First-principles data

crystal, space group, case, theory, remark, result, experiment
Li4In3GaSe8, R3m, -, HSE06@PBE, -, calculated min. direct gap 0.935 eV, -
HfO3Sr, No. 140, using the SrTiO3 cell parameters, HSE06, -, calculated band gap 6.09 eV, "unstrained HfO3Sr (cubic perovskite, Pm-3m): band gap = 6.1 eV"
ordered Hf0.25Ti0.75N, No. 65, +2% (001) biaxial strain, GFN1-xTB (tight binding), -, average volume per atom 9.6 A^3/atom, -
Hf2NbO8Ti, No. 1, -, r²SCAN, -, maximum spin magnetic moment on a single atom 0.586 μB, -
GeSb2SeTe3, -, "atomically thin sheet, isotropic in-plane strain of +2%", optB88-vdW, -, lowest ω_opt(Γ) (< 0 if imaginary) 25.68 1/cm, -
Al2NP, No. 187, -, PET-MAD-S 1.6 (machine-learned potential), doubtful: it includes the strain energy of another functional's geometry, E_form 0.08 eV/atom, -
MoSe3TeW, No. 156, -, PBE+D3(BJ), -, E_form -0.48 eV/atom, -
LaNaO6Zr2, No. 44, +3.6% (001) biaxial strain, HSE06@PBE, -, calculated band gap 5.40 eV, -
Bi3Te2S, P-3m1, "-2.4% biaxial strain in the (0001) plane, other dimensions held", HSE06, doubtful: the gap is so narrow that the bands may be crossed or inverted, calculated min. direct gap 0.242 eV, -
Cs3FeNi2F9, P63/mmc, -, PBE+U, -, unit-cell edge length a 6.189 Å; lattice constant c 14.74 Å, -
AlGaNP, No. 156, +1.6% (0001) biaxial strain, r²SCAN, -, average volume per atom 15.7 A^3/atom, -
rock-salt ClNa, No. 225, "+2% uniaxial deformation along [001], cell otherwise fixed", PET-MAD-S 1.6 (machine-learned potential), -, lowest ω_opt(Γ) (< 0 if imaginary) 143.9 1/cm, -
rhombohedral BaO3Ti, No. 160, +1% (0001) biaxial strain, rSCAN, -, calculated band gap 3.10 eV, "unstrained BaO3Ti (perovskite, P4mm): band gap = 3.3 eV (approximate)"
Ge2O8SiSn, No. 2, -0.5% (001) biaxial strain, BLYP, -, calculated min. direct gap 1.175 eV, -
O4SiZr, No. 69, -, PBEsol, -, E_form -3.00 eV/atom, "O4SiZr (zircon, I41/amd): formation enthalpy = -2033.4 kJ/mol"
rhombohedral KNbO3, -, +2% (0001) biaxial strain, SCAN, doubtful, mh* (harmonic average over directions) 1.675 m₀, -
O2PtZn, No. 129, "(001) biaxial strain, ε∥ = -2.25%, ε⊥ = 0", HSE06@PBE, -, calculated band gap 2.30 eV, -
InSe4V, No. 14, ferromagnetic order, PBE, -, mean density of states in a window of roughly ±0.4 eV centred on EF 0.508 states/eV per atom; electron spin polarization in an energy window around EF 12.60 %; maximum spin magnetic moment on a single atom 1.506 μB, -
IrNiSi4, No. 166, under an applied pressure of 2 GPa, rev-vdW-DF2, -, mean density of states in a window of roughly ±0.2 eV centred on EF 0.214 states/eV per atom, -
AlGaO3, No. 160, "(11-20) biaxial strain, ε∥ = +1.6%, ε⊥ = 0", PBEsol, -, average electron effective mass 0.28 m₀, -
Co7Cu3, Amm2, -2% uniaxial strain along [010], PET-OMat-S (machine-learned potential), -, "E(ε) − E(0) 3.392 meV/atom; uniaxial stress (+ tensile, − compressive) -5.069 GPa", -
BaO6SrTe2, No. 6, +1% (001) biaxial strain, SevenNet-l3i5+D3(BJ) (machine-learned potential), -, E(ε) − E(0) 1.209 meV/atom; ⟨σ∥⟩ (tension positive) 1.069 GPa, -
PbZrO3, Cmcm, +2.4% uniaxial strain along [100], r²SCAN, -, calculated min. direct gap 2.609 eV, -
MoPb2, No. 181, uniaxial [1-100] strain of -1.5%, PBE, -, average volume per atom 22.4 A^3/atom, -
Nb2S8TiV, No. 8, -, PBEsol, -, d_min(Ti–first shell) 2.243 Å; distance from titanium to the furthest atom in its first coordination sphere 2.550 Å, -
Br2H4MnO2, No. 12, -, LDA+U, not the ground state, net magnetic moment μ 0.56 μ_B/atom, -
AlLiO2, No. 156, -, SevenNet-0 (machine-learned potential), -, average volume per atom 10.4 A^3/atom, AlLiO2 (P41212): volume = 10.52 Å³/atom (diffraction)
O6SnSr2Ti, No. 123, -, PBEsol, -, E_form -2.75 eV/atom, -
ordered Ga0.75Al0.25N, No. 156, uniaxial [0001] strain of -0.8%, LDA, -, calculated band gap 2.43 eV, "Ga0.75Al0.25N (alloy): optical gap = 4.2 eV (film, nanostructure, 10 K, approximate absorption edge, waveguide layer in GaN quantum dot heterostructure, photoluminescence excitation)"
ordered AlP0.5As0.5, No. 160, "+3% uniaxial deformation along [0001], cell otherwise fixed", PBEsol, -, "lowest ω_opt(Γ) (< 0 if imaginary) 90.68 1/cm; orientationally averaged electronic relative permittivity εr,∞ 9.042", -
CdGeIn2O6, No. 187, under an applied pressure of 8 GPa, PBE, -, volume strain εV -6.442 %, -
ordered Ge0.875Si0.125, No. 38, -, PBEsol, -, E_form 0.01 eV/atom, -